Calculated properties

Formula & Symmetry & Theory & Result & measured \\
\hline
LiBH4 (lithium tetrahydroborate) & Pnma & HSE06 & calculated band gap 8.44 eV & - \\
CuAl2-type In2Ag & - & r2SCAN & resistivity at 300 K 13.2 μΩ cm & - \\
CsHg2F3 & P-6m2 & r²SCAN+rVV10 & volume 21.6 Å³ per atom & - \\
CaAg2Te2 & P-3m1 & r²SCAN+rVV10 & volume 27.0 Å³ per atom & - \\
HgZn3Se4 (mercury zinc selenide) & I-42m & r2SCAN & mean electron effective mass 0.10 electron masses & - \\
HgAl2S4 & I-4 & r²SCAN, averaged at 300 K & mean hole mass 2.33 mₑ & - \\
Li2IBr & P3m1 & r²SCAN, of the electrons alone & birefringence 0.009; refractive index 1.767 & - \\
AuI2Br & I4/mcm & r²SCAN+rVV10 & net magnetic moment 0.00 μB per atom & - \\
LuNbO4 (lutetium orthoniobate) & I41/amd & r2SCAN & density 6.55 g/cm³; energy above competing phases 135 meV/atom; cohesive energy 6.98 eV/atom & - \\
CaBN & C2/m & PBEsol & phonon-limited resistivity at 300 K along the best direction 13.21 μΩ cm; ratio of the highest to the lowest resistivity by direction 6.09; phonon-limited resistivity at 77 K by Ziman's formula 1.47 μΩ cm; rise of the phonon-limited resistivity with temperature at 300 K 0.46 % per K; Drude lifetime of the electrons at 300 K 15.8 fs; plasma energy in PBEsol 3.59 eV & - \\
K4H3Cl & Pm-3m & rev-vdW-DF2 & volume 26.0 Å³ per atom & - \\
Li2O2 (dilithium peroxide) & Cmce & r2SCAN & volume 8.5 Å³ per atom & Li2O2 (P63/mmc): volume 8.37 Å³/atom (diffraction) \\
CsInW2O8 (cesium indium tungsten oxide) & P-3 & r2SCAN & calculated band gap 5.19 eV & - \\
Y2Os3Al9 intermetallic & Cmcm & a learned potential, quasi-harmonic to first order, on a structure that the potential relaxed and DFT didn't & thermal expansion along c at 300 K by a learned potential 3.7 10⁻⁶/K & - \\
LiLuMgN2 (lithium lutetium magnesium nitride) & P3m1 & r2SCAN & formation energy -1.25 eV per atom & - \\
Li3Pd2H & P-3m1 & r2SCAN & formation energy -0.42 eV per atom & - \\